DFT results

Formula	Space group	Case	experiment	Functional	Remark	Result
(10-10) AlInO3 surface	P63/mmc, No. 194	8.5 Å film	-	optB88-vdW	-	electron affinity 4.7 eV
Sb2Te3	R-3m, No. 166	2D slab, 2 layers	-	HSE06+D3(BJ)	-	IP 4.9 eV
rhombohedral Bi2Se3	-	2D slab, 1 layer	Bi2Se3 (tetradymite-type layered, R-3m): optical gap = 0.52 eV (few layers, film, 6 layers, optical absorption)	HSE06@PBE	-	theoretical E_gap 1.5 eV
ZrB2	-	(11-20)-oriented film, about 8 Å thick	-	WC	-	DOS within ~0.2 eV of EF 0.424 states/eV per atom
fluorite PaO2	-	-	volume = 14.00 Å³/atom (diffraction)	r²SCAN	-	average volume per atom 13 A^3/atom
MgSiO3	P-1, No. 2	substitutional Li on the Mg site, 1 in 6	undoped MgSiO3 (enstatite, Pbca): band gap = 8.8 eV (300 K, normal-incidence specular reflectance)	vdW-DF-C09	-	theoretical max. energy gap near EF 4.429 eV; theoretical HOMO-LUMO gap 0.000 eV
(110) cubic SrF2 surface	-	12.2 Å film	-	HSE06@PBE	-	theoretical Eg^dir 7.470 eV
(111) Rb2SbCl6 surface	Fm-3m, No. 225	17.5 Å film	-	PBEsol	-	surface energy 0.1 J/m^2
La4N3H2F	P2/m	-	-	PBEsol	doubtful	electron band mass 0.56 m0
Ga6TeS2Se3	-	2D slab	-	PBE	-	average nearest-neighbor distance 2.462 Å; separation of the outermost nuclei along the surface normal 5.072 Å; unit-cell parameter a 6.595 Å; mean separation ⟨d⟩ between tellurium and its 3 closest neighbors 2.681 Å; mean separation ⟨d⟩ between sulfur and its 3 closest neighbors 2.389 Å
(010) Na3PN2O6 surface	Imm2, No. 44	10.5 Å film	-	r²SCAN	-	surface energy 0.3 J/m^2
MgZnO2	P3m1, No. 156	-	-	r²SCAN	-	average volume per atom 12 A^3/atom
CuPt-ordered InAlP2	-	-	-	PET-OMAD-S (machine-learned potential)	-	average volume per atom 23 A^3/atom
NiAl	P4/mmm, No. 123	substitutional Fe on the Ni site, under -1% of biaxial strain in the (001) plane, 25% Fe	-	PBE	-	DOS within ~0.4 eV of EF 0.460 states/eV per atom; spin polarization around the Fermi energy 17.44 %; total spin moment per cell 1.24 μ_B; largest atomic spin magnetic moment 1.168 μ_B
ZrVNi4	C2/m	(100) surface, 3.9 Å film	-	PBEsol	-	DOS within ~0.2 eV of EF 1.524 states/eV per atom
In2SeS	Pmn21, No. 31	-	-	PBE	-	average volume per atom 27 A^3/atom
Ga2AlAs3	P3m1	Te substituting for As (next to 4 Ga), 1 in 12	-	PBE	-	unit-cell parameter a 4.119 Å; c-axis length 10.01 Å; average nearest-neighbor distance at the 4-coordinate dopant site 2.729 Å; relative change in mean atomic volume 3.560 %
orthorhombic tridymite (SiO2)	C2221, No. 20	substitutional As on the O site (site 2 of 3), 12.5% As	-	rSCAN	-	total spin moment per cell 1 μ_B; largest atomic spin magnetic moment 0.413 μ_B
HfWN2	P-3m1	(10-10) surface, 7.6 Å film	-	PBEsol	-	surface energy 1.3 J/m^2
WSSe	-	neutral Se vacancy in a sheet, 36-atom cell	-	r²SCAN	doubtful	IP 5.3 eV
SnSi5Ge6	Pmm2, No. 25	-	-	PBE	-	theoretical max. energy gap near EF 0.237 eV; theoretical HOMO-LUMO gap 0.237 eV
GaSb	-	(110) film, about 13 Å thick	-	PBE	-	IP 4.5 eV
tetragonal BaO2	I4/mmm	Ca substituting for Ba, 1 in 8	-	PBE0	-	theoretical max. energy gap near EF 5.041 eV; theoretical HOMO-LUMO gap 5.041 eV
Mg3Zn5O8	Amm2, No. 38	-	-	mBJ	-	theoretical max. energy gap near EF 3.270 eV; theoretical HOMO-LUMO gap 3.270 eV
MoPI	P63mc, No. 186	-	-	rev-vdW-DF2	-	average volume per atom 21 A^3/atom
(110) Pb2TeSe surface	Pmc21, No. 26	6.4 Å film	-	PBEsol	-	electron affinity 3.5 eV
MgS	P63mc, No. 186	-	-	PBE0@PBE	-	theoretical E_gap 5.2 eV
ZrSnS2TeSe	-	2D slab	-	PBE	doubtful	work function φ 5.6 eV
SnSi3	P3m1, No. 156	neutral Si vacancy (next to 4 Si), 36-atom cell	-	HSE06	-	theoretical HOMO-LUMO gap 0.000 eV; largest atomic spin magnetic moment 0.000 μ_B
(100) γ-TiCu surface	P4/nmm, No. 129	6.3 Å film	-	PBEsol	-	work function φ 3.7 eV
TaW3Se8	Pmm2	-	-	GFN1-xTB (tight binding)	-	DOS within ~0.4 eV of EF 0.290 states/eV per atom
Hf2ZrSe4STe	-	sheet	-	LDA	-	IP 5.3 eV